crystal, space group, system, method, remark, result, expt.
InGa3N4, P63mc, -, PBE+D3(BJ), -, theoretical bandgap 1.24 eV, "InGa3N4 (alloy, P63mc): band gap = 2.55 eV (film, 105 nm, 295 K, optical transmission)"
AlNbTiC, No. 187, +0.8% biaxial strain in the (0001) plane, rev-vdW-DF2, -, DOS within ~0.2 eV of E_F 0.350 states/eV per atom; ΔE vs. the undeformed cell 1.984 meV atom⁻¹; mean in-plane stress σ_∥ (positive = tensile) 2.637 GPa, -
Zr3CN, No. 160, -, PET-OMAD-S (machine-learned potential), -, ΔE_f -1.22 eV per atom, -
Ru2CoNiSi8, R3m, at 12 GPa, PBE, -, DOS within ~0.4 eV of E_F 0.325 states/eV per atom, -
stannite-type SnZnCu2Se4, -, -, WC, -, cell volume per atom 23.4 A^3/atom, volume = 22.93 Å³/atom (diffraction)
SnO, -, "sheet, -2% biaxial strain in its plane", PBE, -, IP 5.48 eV, -
SnGe2Si3N8, No. 6, +1.2% biaxial strain in the (001) plane, PBEsol, -, ΔE vs. the undeformed cell 3.079 meV atom⁻¹; mean in-plane stress σ_∥ (positive = tensile) 3.561 GPa, -
Hg2RbAsSe, No. 119, -, PET-OMAD-S+D3(BJ) (machine-learned potential), -, lowest zone-center optical phonon frequency (negative if imaginary) -39.17 cm^-1, -
GeSiO4, No. 1, P1 order with 50% unlike pairs, SevenNet-l3i5 (machine-learned potential), "doubtful: the cells may differ in a second way, such as a distortion that only some of them made, so their differences needn't come from the stated change", ΔE_f -2.20 eV per atom, -
InCa3, No. 225, +1.5% biaxial strain in the (111) plane, PBEsol, -, cell volume per atom 32.0 A^3/atom, -
ZrHf5N6, No. 12, -2% biaxial strain in the (001) plane, PBEsol, -, cell volume per atom 11.1 A^3/atom, -
rock-salt HfC, No. 225, +2% biaxial strain in the (001) plane, PBEsol, -, DOS within ~0.2 eV of E_F 0.143 states/eV per atom; ΔE vs. the undeformed cell 17.04 meV atom⁻¹; mean in-plane stress σ_∥ (positive = tensile) 10.89 GPa, -
AlGaN2, No. 123, -1.6% biaxial strain in the (001) plane, LDA, -, ΔE vs. the undeformed cell 6.924 meV atom⁻¹; mean in-plane stress σ_∥ (positive = tensile) -8.204 GPa, -
InAlO3, R-3c, -, HSE06@PBE, -, theoretical bandgap 3.69 eV, -
In2Fe4NbTa, No. 166, +1.2% biaxial strain in the (0001) plane, revPBE, -, cell volume per atom 15.0 A^3/atom, -
cubic TiBaO3, No. 221, +0.75% shear strain between [001] and [110], rigid-ion Morse (force field), -, ΔE vs. the undeformed cell 0.294 meV atom⁻¹; shear stress 0.979 GPa, -